First-principles data

At the HSE level, CeVO₄ (space group No. 12) shows a calculated band gap of 2.3 eV. In the lab, CeVO4 (I41/amd) shows a band gap of 1.8 eV (powder, diffuse reflectance).
At the r2SCAN+U level, Ni₂ZrO₅ (space group No. 63) shows a calculated band gap of 0.0 eV.
At the r2SCAN+rVV10 level, Sb₄Se₅S (space group No. 11) shows a calculated band gap of 1.1 eV.
According to r2SCAN+rVV10, Mg₄(BH₄)(BO₃)₂F (space group No. 14) has a calculated band gap of 4.5 eV.
According to r²SCAN, CaMn₂GeN₄ (space group No. 65) has a calculated band gap of 0.0 eV.
At the HSE level, Ca3Ge3V2O12 (space group Ia-3d) shows a calculated band gap of 3.2 eV.
At the r2SCAN+rVV10 level, CuHfTaTe₅ (space group No. 36) shows a calculated band gap of 0.0 eV.
According to r²SCAN, W₉Si (space group No. 127) has a calculated band gap of 0.0 eV.
According to HSE, TlAg₂AsS₄ (space group No. 121) has a calculated band gap of 1.9 eV.
According to HSEsol, WO3 (space group P63cm) has a calculated band gap of 3.3 eV. Experiment gives WO3 (phase not stated) a band gap of 2.8 eV (indirect, approximate).
According to DD-RSH-CAM with spin-orbit coupling, ZnGe₂(NH₃)₂(CH₃)₂SeS₃ (space group No. 1) has a calculated band gap of 5.7 eV.
At the HSE level, SnO (space group No. 31) shows a calculated band gap of 2.1 eV. Measurements on SnO (P4/nmm) find a band gap of 0.7 eV (indirect, approximate).
At the r2SCAN+rVV10 level, RhPS (space group No. 29) shows a calculated band gap of 1.7 eV.
According to HSEsol, K₂Na₇Sb₃ (space group No. 164) has a calculated band gap of 1.3 eV.
At the HSE level, SbB₂O₃F₃ (space group No. 1) shows a calculated band gap of 6.5 eV.
At the r²SCAN level, Ca₃Si₄ (space group No. 176) shows a calculated band gap of 0.5 eV. When Ca3Si4 (P63/m) is measured, the band gap is 0.63 eV (indirect; film composition close to Ca3Si4).
At the HSE level, Zn₃Fe₄S₉ (space group No. 1) shows a calculated band gap of 1.6 eV.
According to HSE, La₄Tc₃O₁₀(OH)₄ (space group No. 5) has a calculated band gap of 2.8 eV.
According to r2SCAN+rVV10, In₃AsS₆ (space group No. 2) has a calculated band gap of 0.8 eV.
According to r²SCAN, CaNbO₂N (space group No. 26) has a calculated band gap of 2.0 eV. As measured, CaNbO2N (perovskite, Pnma) has a band gap of 2.0 eV.
At the HSE level, Li2HfO3 (space group C2/c) shows a calculated band gap of 6.0 eV.
According to r2SCAN+rVV10, GaHF₄ (space group No. 161) has a calculated band gap of 6.6 eV.
According to HSE, AlPO4 (space group Fddd) has a calculated band gap of 7.4 eV. Experiment gives AlPO4 (phase not stated) an optical gap of 8.1 eV.
According to HSE, Cd₅TeSe₄ (space group No. 44) has a calculated band gap of 1.2 eV. In the lab, CdSe0.8Te0.2 (alloy, P63mc) shows a band gap of 1.56 eV (film, optical absorption).
According to HSE, Cs₂Pb₂O₃ (space group No. 199) has a calculated band gap of 2.5 eV.
According to r²SCAN, K₂CoO₃ (space group No. 67) has a calculated band gap of 1.3 eV.
At the r2SCAN+rVV10 level, Ti2V3P5 (space group Pmma) shows a calculated band gap of 0.0 eV.
According to HSE, Rb8Cu3Pd9S16 (space group P2/m) has a calculated band gap of 1.4 eV.
At the r²SCAN level, Y2TiAl (space group P1) shows a calculated band gap of 0.0 eV.
According to HSE, LiBiO₂(OH)₂ (space group No. 14) has a calculated band gap of 2.2 eV.
According to HSE, Gd₃YHf₃O₁₁ (space group No. 1) has a calculated band gap of 1.4 eV.
According to r2SCAN+rVV10, CrIr₂O₇ (space group No. 71) has a calculated band gap of 0.0 eV.